| Compound | Symmetry | System | Functional | Work function φ [eV] | measured |
|---|---|---|---|---|---|
| rock salt ZrN | Fm-3m, no. 225 | (0 0 1)-oriented surface, 11.5 Å thin film | LDA | 2.72 | ZrN (Fm-3m): work function = 3.9 eV |
| Si3C2Ge | I-4m2 | (100) surface, 6.6 Å film | PBE | 4.41 | - |
| cubic Mg<sub>2</sub>Ge | - | (3 1 1)-oriented surface, 17.3 Å thin film | PBEsol+D3(BJ) | 3.89 | - |
| AgIn | P-6m2 | (11-20) surface, 8.1 Å film | PBE | 4.14 | - |
| RuSc | - | (110)-oriented film, thickness ≈ 9 Å, Ti substituted for the outermost Sc | PBE | 4.37 | - |
| rock salt PbSe | - | (1 1 0)-oriented surface, 6.6 Å thin film | PBE | 4.39 | - |
| rock salt HfC | - | (1 1 0)-oriented surface, 9.7 Å thin film | PBE | 3.49 | HfC (Fm-3m): work function = 4.63 eV |
| Al<sub>2</sub>CoIr | Fm-3m, no. 225 | (1 1 0)-oriented surface, 8.3 Å thin film | PBEsol | 5.02 | - |
| TaN | P-62m | (10-10) surface, 7.5 Å film | PBE | 4.32 | TaN (phase not stated): work function = 4.3 eV (film, approximate, gate metal) |
| YLa | R3m, no. 160 | (11-20)-oriented surface, 5.5 Å thin film | r²SCAN | 2.79 | - |
| HfTiSi4 | Amm2 | (010) surface, 5.4 Å film | PBE | 4.49 | - |
| Pt2Mo-type Ni<sub>2</sub>V | - | (0 0 1)-oriented surface, 15.0 Å thin film | PBEsol | 4.99 | - |